Computed values

Calculations on RuNiSi₂ in #4 ([001] axis strained uniaxially by -1.6%) with DFT-PBEsol yield a lattice parameter a of 4.579 Å, a unit cell dimension b of 4.631 Å, a cell parameter along the c axis of 4.487 Å, a volumetric mass density of 7.537 g/cc, a mean nearest-neighbour (NN) spacing of 2.357 Å and a shortest Si–neighbor distance in the first coordination shell of 2.331 Å. With DFT-PBE, we obtain for KAuS₅ in #72 a lattice parameter a of 8.979 Å, a unit cell dimension b of 11.03 Å, a cell parameter along the c axis of 15.72 Å, a volumetric mass density of 3.382 g/cc, a mean nearest-neighbour (NN) spacing of 2.304 Å and a shortest Au–neighbor distance in the first coordination shell of 2.320 Å. Experimentally, KAuS5 (Ibam) has a = 8.293, b = 10.746, c = 15.449 Å (diffraction, on the paper's own axes). Calculations on CaGa2ZrO6 in I-42m (at 5 GPa) with DFT-PBEsol yield a lattice parameter a of 5.229 Å, a cell parameter along the c axis of 7.589 Å, a volumetric mass density of 5.870 g/cc, a mean nearest-neighbour (NN) spacing of 1.996 Å and a mean bond length between the Ga site and its 6 nearest neighbours of 1.932 Å. With DFT-PBE, we obtain for PbGe₇ in #156 ([0001] axis strained uniaxially by -1%) a lattice parameter a of 4.176 Å, a cell parameter along the c axis of 13.72 Å, a volumetric mass density of 5.737 g/cc, a mean nearest-neighbour (NN) spacing of 2.523 Å, a shortest Pb–neighbor distance in the first coordination shell of 2.666 Å and a maximum distance from Pb to its first-shell neighbors of 2.734 Å. With DFT-PBE, we obtain for LuGa3O6 in Cm (+1.2% biaxial strain in the (010) plane) a lattice parameter a of 12.98 Å, a unit cell dimension b of 3.185 Å, a cell parameter along the c axis of 6.099 Å, a volumetric mass density of 6.481 g/cc, a mean nearest-neighbour (NN) spacing of 1.918 Å and a shortest Lu–neighbor distance in the first coordination shell of 2.133 Å. With DFT-r2SCAN, we obtain for Nb₃AsP₂ in #5 a lattice parameter a of 4.778 Å, a unit cell dimension b of 11.54 Å, a cell parameter along the c axis of 7.535 Å, a volumetric mass density of 6.987 g/cc, a mean nearest-neighbour (NN) spacing of 2.543 Å and an interaxial angle β in the conventional cell of 108.0 deg. With DFT-PBEsol, we obtain for In₂GaAl₂P₅ in #160 a lattice parameter a of 3.976 Å, a cell parameter along the c axis of 48.82 Å, a volumetric mass density of 3.787 g/cc and a mean nearest-neighbour (NN) spacing of 2.394 Å. Calculations on WC-type NbN in P-6m2 (at 9 GPa) with DFT-r2SCAN yield a lattice parameter a of 2.926 Å, a cell parameter along the c axis of 2.855 Å, a volumetric mass density of 8.388 g/cc, a mean nearest-neighbour (NN) spacing of 2.212 Å, a shortest N–neighbor distance in the first coordination shell of 2.212 Å and a maximum distance from N to its first-shell neighbors of 2.212 Å. As measured, NbN (WC type, P-6m2) at ambient pressure has a = 2.95, c = 2.772 Å (N-deficient, NbN0.80-NbN0.90). As measured, NbN (hexagonal) at ambient pressure has a density of 8.4 g/cm³. With DFT-r2SCAN, we obtain for Ti₃Ta₃Ru₄Cu₂ in #164 ((0001) in-plane biaxial strain of -1.2%) a lattice parameter a of 4.324 Å, a cell parameter along the c axis of 10.92 Å, a volumetric mass density of 11.44 g/cc, a mean nearest-neighbour (NN) spacing of 2.642 Å, a shortest Ti–neighbor distance in the first coordination shell of 2.616 Å and a maximum distance from Ti to its first-shell neighbors of 3.125 Å. With DFT-PBEsol, we obtain for Ca₆SnGeO₂ in #139 a lattice parameter a of 6.681 Å, a cell parameter along the c axis of 9.472 Å, a volumetric mass density of 3.643 g/cc and a mean nearest-neighbour (NN) spacing of 2.559 Å. With DFT-PBEsol, we obtain for Ag6TeSe5 in P3m1 (+1.5% uniaxial strain along [0001]) a lattice parameter a of 4.275 Å, a cell parameter along the c axis of 18.96 Å, a volumetric mass density of 6.470 g/cc, a mean nearest-neighbour (NN) spacing of 2.540 Å, a shortest Ag–neighbor distance in the first coordination shell of 2.551 Å and a maximum distance from Ag to its first-shell neighbors of 2.722 Å. With DFT-PBEsol, we obtain for Mo3Re7 in P3m1 a lattice parameter a of 2.752 Å, a cell parameter along the c axis of 22.68 Å, a volumetric mass density of 17.77 g/cc and a mean nearest-neighbour (NN) spacing of 2.716 Å. Calculations on TaNb₄N₅ in #166 (pressure: 12 GPa) with DFT-PBE yield a lattice parameter a of 3.094 Å, a cell parameter along the c axis of 37.68 Å, a volumetric mass density of 9.926 g/cc and a mean nearest-neighbour (NN) spacing of 2.177 Å. With r²SCAN+D3(BJ), we obtain for ZrBr₄ in #13 ((001) in-plane biaxial strain of -1.5%) a lattice parameter a of 6.600 Å, a unit cell dimension b of 7.686 Å, a cell parameter along the c axis of 6.581 Å, a volumetric mass density of 4.295 g/cc, a mean nearest-neighbour (NN) spacing of 2.549 Å and a shortest Br–neighbor distance in the first coordination shell of 2.478 Å. Experimentally, unstrained ZrBr4 (Pa-3) has a density of 3.98 g/cm³. With DFT-r2SCAN, we obtain for Ba₂LaRuO₆ in #2 a lattice parameter a of 6.025 Å, a unit cell dimension b of 6.027 Å, a cell parameter along the c axis of 6.061 Å, a volumetric mass density of 6.468 g/cc, a mean nearest-neighbour (NN) spacing of 2.160 Å and a min. NN distance for Ru of 1.963 Å. With DFT-PBE, we obtain for HfWO4 in Pc a lattice parameter a of 5.063 Å, a unit cell dimension b of 5.069 Å, a cell parameter along the c axis of 5.332 Å, a volumetric mass density of 10.59 g/cc, a mean nearest-neighbour (NN) spacing of 2.059 Å and an interaxial angle β in the conventional cell of 102.2 deg. Calculations on CaZn₂P₂ in #164 ((112̄0) in-plane biaxial strain of -0.75%) with DFT-PBEsol yield a lattice parameter a of 3.968 Å, a cell parameter along the c axis of 6.682 Å, a volumetric mass density of 4.219 g/cc, a mean nearest-neighbour (NN) spacing of 2.492 Å, a shortest Zn–neighbor distance in the first coordination shell of 2.397 Å and a maximum distance from Zn to its first-shell neighbors of 2.492 Å. When unstrained CaZn2P2 (trigonal P-3m1 Zintl phase) is measured, a = 4.038, c = 6.836 Å (powder X-ray diffraction refinement). With DFT-PBEsol, we obtain for CsAuSe in #63 a lattice parameter a of 7.139 Å, a unit cell dimension b of 8.613 Å, a cell parameter along the c axis of 6.900 Å, a volumetric mass density of 6.401 g/cc, a mean nearest-neighbour (NN) spacing of 2.816 Å and a shortest Se–neighbor distance in the first coordination shell of 2.423 Å. Experiment gives it a = 7.165, b = 8.625, c = 6.862 Å (diffraction, on the paper's own axes). With rev-vdW-DF2, we obtain for Pt₃Se₄Te₂ in #156 ((0001) in-plane biaxial strain of -2%) a lattice parameter a of 3.814 Å, a cell parameter along the c axis of 15.52 Å, a volumetric mass density of 9.820 g/cc, a mean nearest-neighbour (NN) spacing of 2.579 Å, a shortest Te–neighbor distance in the first coordination shell of 2.642 Å and a maximum distance from Te to its first-shell neighbors of 2.648 Å. Calculations on AlB₅P₆ in #38 (pressure: 1.5 GPa) with rev-vdW-DF2 yield a lattice parameter a of 6.765 Å, a unit cell dimension b of 3.287 Å, a cell parameter along the c axis of 17.51 Å, a volumetric mass density of 2.277 g/cc, a mean nearest-neighbour (NN) spacing of 1.885 Å and a shortest Al–neighbor distance in the first coordination shell of 2.123 Å. With DFT-r2SCAN, we obtain for Sn2Ge3Si7 in Cm (-1.5% uniaxial strain along [001]) a lattice parameter a of 21.02 Å, a unit cell dimension b of 3.968 Å, a cell parameter along the c axis of 6.496 Å, a volumetric mass density of 3.997 g/cc, a mean nearest-neighbour (NN) spacing of 2.411 Å and a shortest Si–neighbor distance in the first coordination shell of 2.356 Å. Calculations on BaSrHgAs₂ in #156 with DFT-PBEsol yield a lattice parameter a of 4.608 Å, a cell parameter along the c axis of 8.151 Å, a volumetric mass density of 6.375 g/cc and a mean nearest-neighbour (NN) spacing of 2.987 Å. With DFT-PBE, we obtain for Ga₄P₃As in #8 ([010] axis strained uniaxially by -3%) a lattice parameter a of 13.08 Å, a unit cell dimension b of 3.818 Å, a cell parameter along the c axis of 6.868 Å, a volumetric mass density of 4.386 g/cc, a mean nearest-neighbour (NN) spacing of 2.378 Å and a shortest P–neighbor distance in the first coordination shell of 2.363 Å. With DFT-PBEsol, we obtain for TaNbCo6 in P4/mmm (+3% uniaxial strain along [001]) a lattice parameter a of 3.553 Å, a cell parameter along the c axis of 7.385 Å, a volumetric mass density of 11.18 g/cc, a mean nearest-neighbour (NN) spacing of 2.512 Å, a shortest Nb–neighbor distance in the first coordination shell of 2.512 Å and a maximum distance from Nb to its first-shell neighbors of 2.561 Å.